DFT results

BEEF-vdW predicts that Sc2RuCo [P4/mmm] has a min. optical phonon freq. at Γ (imag. as negative) of 148.7 cm⁻¹. revPBE0 predicts that H4 K1 Rb2 Tl1 [Cmmm] (on the lattice of CsRb2KH4) has a min. optical phonon freq. at Γ (imag. as negative) of -243.9 cm⁻¹. PBEsol predicts that rocksaline MgMoN<sub>2</sub> (+0.8% uniaxial strain along [11-20]) has a min. optical phonon freq. at Γ (imag. as negative) of 120.2 cm⁻¹, an average lattice thermal conductivity at 300 K of 53.89 W/(m K), a κ<sub>lat</sub> ⊥ c at 300 K of 66.89 W/(m K), a κ<sub>ph</sub> ∥ c at 300 K of 27.89 W/(m K) and a lattice thermal conductivity (κ<sub>xx</sub> + κ<sub>yy</sub> + κ<sub>zz</sub>)/3 at 300 K with one isotope per element of 65.88 W/(m K). LDA predicts that Ge1 Sn4 Te5 [I4] has a min. optical phonon freq. at Γ (imag. as negative) of 14.24 cm⁻¹. HSE06 predicts that H6 Li1 Na2 Rh1 [P-3m1] (+1.6% biaxial strain in the (0001) plane, other dimensions held) has a min. optical phonon freq. at Γ (imag. as negative) of -56.00 cm⁻¹. rVV10 gives hexagonal MoTe<sub>2</sub> a min. optical phonon freq. at Γ (imag. as negative) of 22.92 cm⁻¹, an average lattice thermal conductivity at 300 K of 13.94 W/(m K), a κ<sub>lat</sub> ⊥ c at 300 K of 19.84 W/(m K) and a lattice thermal conductivity (κ<sub>xx</sub> + κ<sub>yy</sub> + κ<sub>zz</sub>)/3 at 300 K with one isotope per element of 14.82 W/(m K). Measurements on it find a thermal conductivity of 19 W/(m K) (single crystal, in the basal plane, 300 K, beam-offset TDTR). HSE06 gives MgHgS2 [P3m1] (+2.25% uniaxial strain along [1-100]) a min. optical phonon freq. at Γ (imag. as negative) of 25.66 cm⁻¹. HSE06 predicts that hexagonal InGaO3 [P63/mmc] (at 3 GPa) has a min. optical phonon freq. at Γ (imag. as negative) of 87.64 cm⁻¹. r2SCAN predicts that C2 Mg1 O6 Sr1 [R-3] (+2% biaxial strain in the (0001) plane, other dimensions held) has a min. optical phonon freq. at Γ (imag. as negative) of 94.35 cm⁻¹, an ε<sub>∞</sub> (isotropic average) of 2.586, an orientationally averaged refractive index in the long-wavelength limit of 1.608 and an optical anisotropy Δn (n<sub>e</sub> − n<sub>o</sub>) of -0.170. r2SCAN+rVV10 predicts that S2 Te2 V1 W1 [P3m1] (on the lattice of NbWS2Te2) has a min. optical phonon freq. at Γ (imag. as negative) of 19.79 cm⁻¹. BEEF-vdW predicts that Hf1 S1 [I4<sub>1</sub>md] (-3% biaxial strain in the (001) plane, other dimensions held) has a min. optical phonon freq. at Γ (imag. as negative) of 131.0 cm⁻¹. PBEsol predicts that SrLi2O2 [I41/amd] has a min. optical phonon freq. at Γ (imag. as negative) of -104.1 cm⁻¹, an ε<sub>∞</sub> (isotropic average) of 3.533, an orientationally averaged refractive index in the long-wavelength limit of 1.880 and an optical anisotropy Δn (n<sub>e</sub> − n<sub>o</sub>) of -0.052. PBEsol gives Au2 Lu1 O6 Sc1 [P2/m] (+3% biaxial strain in the (100) plane) a min. optical phonon freq. at Γ (imag. as negative) of 46.99 cm⁻¹. PET-OMAD-S (machine-learned potential) predicts that Mn [R-3m] (+2% biaxial strain in the (0001) plane, other dimensions held) has a min. optical phonon freq. at Γ (imag. as negative) of 100.6 cm⁻¹. HSE06 gives ZrNbMoPd [F-43m] a min. optical phonon freq. at Γ (imag. as negative) of 150.8 cm⁻¹. PBEsol predicts that tetra-auricupride (AuCu) (+2% uniaxial strain along [110]) has a min. optical phonon freq. at Γ (imag. as negative) of 145.0 cm⁻¹.